crystal; space group; system; functional; remark; average volume per atom [Å^3/atom]; experiment
Na3As; Fm-3m; -0.5% uniaxial strain along [110]; optB88-vdW; -; 23; unstrained Na3As (P63/mmc): volume 25.17 Å³/atom (diffraction)
MoReS4; P-6m2; -; rev-vdW-DF2; -; 18; -
ordered WSe0.25Te1.75; P3m1; -; rev-vdW-DF2; -; 25; -
Mg3Zn3S5Se; P3m1; -2.25% uniaxial strain along [11-20]; PET-MAD-S 1.6 (machine-learned potential); -; 21; -
HfTiVN3; P3m1; -; SevenNet-l3i5 (machine-learned potential); -; 10; -
KNbO3; C2/m; -; MACE-MPA-0 (machine-learned potential); -; 17; KNbO3 (P4mm): volume 12.98 Å³/atom (diffraction)
SnSi2O6; C222; -; PET-OMAD-S (machine-learned potential); -; 16; -
tetragonal MoGe2; -; -0.5% biaxial strain in the (001) plane; PET-OMat-S (machine-learned potential); -; 15; unstrained MoGe2 (Pnma): volume 15.65 Å³/atom (diffraction)
Al3PAs2; P3m1; -; PET-MAD-S 1.6 (machine-learned potential); -; 22; -
ordered Hf0.5Zr0.5N; P4/mmm; -1% uniaxial strain along [100]; LAK; -; 12; -
Li2ZrMoO4; P-6m2; +3% biaxial strain in the (0001) plane; PBEsol; -; 10; -
Ti5C2N3; C2/m; -; PBEsol; -; 10; -
HfSiC2; R3m; +0.75% biaxial strain in the (0001) plane; PBE; -; 13; -
Mn3HgSTe3; P3m1; -; PET-OMat-S (machine-learned potential); -; 31; -
ordered Mg0.25Zn0.75O; R3m; +3% uniaxial strain along [1-100]; rigid-ion Morse (force field); -; 12; -
Ga4P3As; Cm; +3% uniaxial strain along [010]; GFN1-xTB (tight binding); -; 23; -
BaSrTi2O6; Amm2; -; PBEsol; -; 12; -
RhCoAl2; Fm-3m; -; LDA; -; 12; -
CuAu-I-type MnPt; -; -; LAK; doubtful: it relaxed to a cell whose proportions differ from the given one's by over 8%; 15; volume 14.66 Å³/atom (diffraction)
BaFe2TiO6; R3; -1% uniaxial strain along [0001]; rigid-ion Morse (force field); -; 12; -
In2AlBAs4; Cm; -; PET-OMAD-S (machine-learned potential); -; 23; -
Si2GeSn; P3m1; -; PBE; -; 25; -
Ti2NbCN2; Amm2; -0.5% biaxial strain in the (100) plane; PBEsol; -; 10; -
TiGe2O6; C222; -; PET-OMat-S (machine-learned potential); -; 18; -